Calculated properties

K2AgFeF6 (Fm-3m) by GGA-PBE (remark: not the ground state) => volume 16.7 Å³/atom
ZnGeAl (P4mm, tetragonal) by PET-MAD-S 1.6 (machine-learned potential) => volume 17.5 Å³/atom
2H-silicon carbide (P63mc, hexagonal) by PBE+rVV10L => volume 10.5 Å³/atom; vs lab value: volume 10.34 Å³/atom (diffraction)
Sn2SeTe (Cm, monoclinic) by PET-OMat-S (machine-learned potential) => volume 30.7 Å³/atom
YInN2 (yttrium indium nitride) (R-3m, rhombohedral) by LDA => volume 13.0 Å³/atom
YLiOS (P3m1, trigonal) by r²SCAN => volume 17.7 Å³/atom
Ge3Sn3N8 (Cc, monoclinic) by GGA-PBE => volume 14.9 Å³/atom
NiAg3 intermetallic (Pm-3m, cubic) by EAM (force field) => volume 15.9 Å³/atom
Pb2SSe (P4/mmm, tetragonal) by rSCAN => volume 27.8 Å³/atom
CuHgCl4 (copper mercury chloride) (P-4m2, tetragonal) by PBE+D3(BJ) => volume 25.5 Å³/atom
InGaAl2O6 (R3) by revPBE+D3(BJ) => volume 9.9 Å³/atom
thenardite (Na2SO4) (Fddd), +2% uniaxial strain along [100] by PET-MAD-S 1.6 (machine-learned potential) => volume 12.5 Å³/atom; vs lab value: unstrained Na2SO4 (Fddd): volume 12.67 Å³/atom (diffraction)